At the r²SCAN level, Li2CrH4 [Pbam] shows a volume of 8 Å3/atom.
According to PBE, OsIr3Be4 [Cmmm] has a volume of 11 Å3/atom.
At the r2SCAN+rVV10 level, MgMn2N2 [C2/m] shows a volume of 11 Å3/atom.
According to r²SCAN, HfCuGe2 [P4/nmm] has a volume of 16 Å3/atom.
According to r2SCAN+rVV10, Ba2ZrSe4 [I4/mmm] has a volume of 31 Å3/atom.
According to r2SCAN+D4, PNH3F [P2_1/c] has a volume of 11 Å3/atom.
At the r²SCAN level, Rh3Tl4In2 [I4/mcm] shows a volume of 21 Å3/atom.
At the r²SCAN level, NpRhIrGaSi [P4/nmm] shows a volume of 17 Å3/atom.
At the r2SCAN+rVV10 level, Nb3O5Cl5 [P1] (no spin) shows a volume of 20 Å3/atom.
At the r²SCAN level, BeF2 [P6_3/mmc] shows a volume of 19 Å3/atom. In the lab, BeF2 (P6222) shows a volume of 12.43 Å³/atom (diffraction).
At the PBE level, Ca5Sb3H [P63/mcm] shows a volume of 27 Å3/atom.
According to PBE, Sr3Pb5 [Cmcm] (non-spin-polarized) has a volume of 35 Å3/atom.
At the r2SCAN+U+rVV10 level, KMnI3 [Pnma] shows a volume of 36 Å3/atom.
According to r²SCAN, Ca2EuN2 [P-3m1] has a volume of 18 Å3/atom.
At the r2SCAN+rVV10 level, AgHgI3 [Cc] shows a volume of 37 Å3/atom.
According to PBE, KInZrS4 [P21/m] has a volume of 28 Å3/atom.
According to r²SCAN, VF3 [C2/c] has a volume of 15 Å3/atom. As measured, VF3 (R-3c) has a volume of 12.95 Å³/atom (diffraction).
According to PBE, K2MgH4 [I4/mmm] has a volume of 16 Å3/atom. In the lab, it shows a volume of 15.82 Å³/atom (diffraction).
At the PBEsol level, BaBi2O4 [C2/m] shows a volume of 21 Å3/atom.
At the r2SCAN+U level, GdFeO3-type TbVO3 shows a volume of 11 Å3/atom.
At the r2SCAN+rVV10 level, CsAuCl3 [P21] (no spin) shows a volume of 32 Å3/atom. When CsAuCl3 (Fm-3m) is measured, the volume is 28.61 Å³/atom (diffraction).
At the HSEsol level, BaHgOTe [P63mc] shows a volume of 27 Å3/atom.
According to PBE, La4O4SeS [P2/c] has a volume of 20 Å3/atom.
According to PBE, Co5Ru6Ga9 [R-3m] has a volume of 13 Å3/atom.
According to r2SCAN+rVV10, ThSeS [Pnma] has a volume of 24 Å3/atom.
According to r2SCAN+rVV10, CsIn3As2Te2 [I-4m2] has a volume of 34 Å3/atom.
At the r2SCAN+U level, LiCdFeF6 [P-31c] shows a volume of 12 Å3/atom.
At the r2SCAN+rVV10 level, CsGaSn2S6 [P1] shows a volume of 27 Å3/atom.
According to r2SCAN+rVV10, ZnCr2O2Cl4 [P21/c] has a volume of 18 Å3/atom.
According to HSE06, ZnBe2S3 [P-4m2] has a volume of 16 Å3/atom.
According to r2SCAN+rVV10, Pb2ThXeO4 [P4/mmm] has a volume of 22 Å3/atom.
According to r²SCAN, Ca3Al2Si2B12 [I4/mmm] has a volume of 12 Å3/atom.